DFT results

YbCl2 (P42/mnm) by HSE → energy of formation -2.51 eV per atom [observed: YbCl2 (Pbca): formation enthalpy = -191.1 kcal/mol (298 K)]
Ca3MgS4 (R-3m), put: donor, on: cation, density: saturated, kelvin: 300, level: hse06-edges by py-sc-fermi, on r2SCAN's energies with HSE06's band edges → log10 of the free electrons per cm³ at 300 K 16.7, log10 of the dissolved donor atoms per cm³ 18.7, Fermi level at 300 K, below the conduction-band bottom 0.17 eV
Ti4SiN2 (Cmcm) by r²SCAN → energy of formation -1.43 eV per atom
monoclinic CoGe(31-1) surface by PET-MAD, on structures that it relaxed and DFT didn't (remark: on (31−1), with the saddle 0.43 eV below the gas) → barrier to splitting gaseous H2 by a learned potential, which relaxed the structures 0.00 eV
Mg2AsCl(101) surface (I-42d) by r2SCAN+rVV10 → surface energy 0.36 J/m²
InAl4N5(10-1) surface (P21) by r²SCAN → surface energy 2.35 J/m²
Rb6BaBi4Hf4O18 (P2/m) by GGA-PBEsol → density 6.83 g/cm³, energy above competing phases 53 meV/atom
Li4AlB8 (I4/mmm) by r²SCAN → calculated band gap 0.00 eV
Na2Zn3Sn2S8 (Pc) by r²SCAN → density 3.42 g/cm³, cohesive energy 3.30 eV/atom
Sc3TiC2 (P-3m1) by r²SCAN (remark: the magnetic order is undecided) → largest atomic moment 0.49 μB, magnetisation 0.00 T, size of the spin polarisation at Fermi level 0.00 %, lead of parallel spins over the best other order -2 meV per magnetic atom
PbLu15Bi15PdO48 (R3) by r2SCANh → calculated band gap 2.89 eV
Ir2Si3S3 (R-3) by HSE → calculated least direct gap 2.12 eV, calculated band gap with spin-orbit coupling 1.76 eV
Sn7Ge3O20 (Cmmm) by HSE → calculated least direct gap 2.87 eV, calculated band gap with spin-orbit coupling 2.87 eV
KY(C2O4)2·4H2O (I41/a) by r2SCAN+rVV10 → energy of formation -1.53 eV per atom
NaSr5Mn6O18 (P63/mcm), neutral O vacancy, O-rich by r²SCAN → defect formation energy 0.34 eV
KIr2O3(OH) (R-3m) by r²SCAN → calculated band gap 0.46 eV
CuGa5O8(311) surface (F-43m) by r²SCAN → surface energy 0.99 J/m²
Ba2Al5As5 (P3m1) by r²SCAN → density 4.20 g/cm³, energy above competing phases 93 meV/atom, cohesive energy 3.78 eV/atom, states at Fermi level 0.04 per eV per atom
CuBe3(113) surface (P-4m2) by r²SCAN → surface energy 2.47 J/m²
Ba2NiRhP2 (Cmc21) by r²SCAN → density 5.84 g/cm³, energy above competing phases 17 meV/atom, cohesive energy 4.55 eV/atom, states at Fermi level 0.51 per eV per atom
La5Ge4 (Pnma) by r²SCAN → volume 29.0 Å³ per atom [observed: volume = 28.46 Å³/atom (diffraction)]
Y2Hf2O7 pyrochlore by r2SCAN+U → density 7.51 g/cm³, energy above competing phases 34 meV/atom
Hf3Be5Si (P-6m2) by r²SCAN → bulk modulus 140 GPa
V2W2O11 (C2/m) by r²SCAN → electronic permittivity by r2SCAN 5.64
CaIrGe (P4/nmm) by r²SCAN → bulk modulus 81 GPa
TiSnVO6 (P42nm) by r2SCAN+U → bulk modulus 213 GPa
SrSnF4 (P4/nmm) by r2SCAN+rVV10 → bulk modulus 37 GPa
Be2BO2(BO3) (Ima2) by r²SCAN → density 2.62 g/cm³, energy above competing phases 10 meV/atom, cohesive energy 6.55 eV/atom
B5CN4 (I-4m2) by a learned potential, on a structure that the potential relaxed and DFT didn't → volume by a learned potential, on a structure that it relaxed and DFT didn't 6.01 Å³ per atom, formation energy by a learned potential, on a structure that it relaxed and DFT didn't -0.964 eV per atom, energy above rivals by a learned potential, on a structure that it relaxed and DFT didn't 119 meV per atom
Li2Hf4Sb4ON (P2/m) by r²SCAN → net moment 0.00 μB per atom
CsRb2VSe3S (Cmc21) by r2SCAN+rVV10 → shear modulus 8 GPa, Young's modulus 20 GPa
KSn2I4Br (P21/c) by r²SCAN → electronic permittivity by r2SCAN 5.14